DFT results

We ran r²SCAN on Tm2UO6 in Immm and found that its volume per atom is 12.0 Å^3/atom. We ran r²SCAN+rVV10 on Na2PdAs2 in Cmcm and found that its volume per atom is 22.3 Å^3/atom. We ran r²SCAN on Lu2RhIr in Fm-3m and found that its volume per atom is 18.5 Å^3/atom. When Cs2PoSe3 in Cm is calculated with r²SCAN+rVV10, the volume per atom is 37.2 Å^3/atom. We ran r²SCAN+U+rVV10 on Cs2CrVBr6 in I4/mmm and found that its volume per atom is 30.5 Å^3/atom. We ran r²SCAN+rVV10 on Na2ZnGeSe4 in Pc and found that its volume per atom is 24.9 Å^3/atom. When α-thorium disilicide is calculated with r²SCAN, the volume per atom is 20.5 Å^3/atom. Measurements on ThSi2 (I41/amd) find a volume of 20.35 Å³/atom (diffraction). We ran r²SCAN on Ni2PtSi in I4/mcm and found that its volume per atom is 11.9 Å^3/atom. We ran r²SCAN on PbBeGeO4 in R3 and found that its volume per atom is 13.8 Å^3/atom. When Sr3WO6 in P21/c is calculated with r²SCAN, the volume per atom is 14.8 Å^3/atom. When BaZn5 in Cmcm is calculated with r²SCAN, the volume per atom is 19.6 Å^3/atom. When WMoTe4 in P-6m2 is calculated with HSE06+D3, the volume per atom is 23.1 Å^3/atom. When Ac2OsIrI in P-6m2 is calculated with r²SCAN+rVV10, the volume per atom is 30.9 Å^3/atom. We ran r²SCAN on HfTiNi in Ima2 and found that its volume per atom is 16.2 Å^3/atom. When LiLaSbAs in P4/nmm is calculated with r²SCAN+rVV10, the volume per atom is 23.8 Å^3/atom. We ran r²SCAN on BaHf(BO3)2 in R-3c and found that its volume per atom is 13.0 Å^3/atom. As measured, BaHf(BO3)2 (R3c) has a volume of 13.00 Å³/atom (295 K, diffraction). We ran r²SCAN+rVV10 on Ti2N2Se in Immm and found that its volume per atom is 14.6 Å^3/atom. We ran r²SCAN+rVV10 on BaMg2RhH8 in Pmmm and found that its volume per atom is 11.2 Å^3/atom. When ScCuBe in P-6m2 is calculated with r²SCAN, the volume per atom is 14.7 Å^3/atom. When Na3RhSi in P-6m2 is calculated with r²SCAN, the volume per atom is 28.4 Å^3/atom. When Ca2YN2 in P-3m1 is calculated with optB86b-vdW, the volume per atom is 19.5 Å^3/atom. We ran HSE on GaBN2 in R-3m and found that its volume per atom is 10.1 Å^3/atom. We ran r²SCAN+rVV10 on Y2Os2I in P-6m2 and found that its volume per atom is 26.3 Å^3/atom. We ran r²SCAN+rVV10 on NH4Li2Be2F7 in Pnma and found that its volume per atom is 8.9 Å^3/atom. Experimentally, it has a volume of 9.55 Å³/atom (diffraction). When BaPtGa3 in I4mm is calculated with r²SCAN+rVV10, the volume per atom is 21.5 Å^3/atom. We ran GGA-PBE on Tc4Fe2GeSi in R-3m and found that its volume per atom is 13.3 Å^3/atom. We ran HSE on potassium auride (KAu) in Fm-3m and found that its volume per atom is 40.0 Å^3/atom. When CaRh2O4 in Pnma is calculated with r²SCAN, the volume per atom is 10.8 Å^3/atom. In the lab, it shows a volume of 10.48 Å³/atom (diffraction). We ran GGA-PBE on KCuP in P-6m2 and found that its volume per atom is 23.2 Å^3/atom. We ran r²SCAN+rVV10 on CaHg5TlF in P4/nmm and found that its volume per atom is 22.9 Å^3/atom. When Li2HgI4 in Pmm2 is calculated with HSE, the volume per atom is 36.9 Å^3/atom. We ran optB86b-vdW on GeAs4Te7 in P-3m1 and found that its volume per atom is 27.7 Å^3/atom.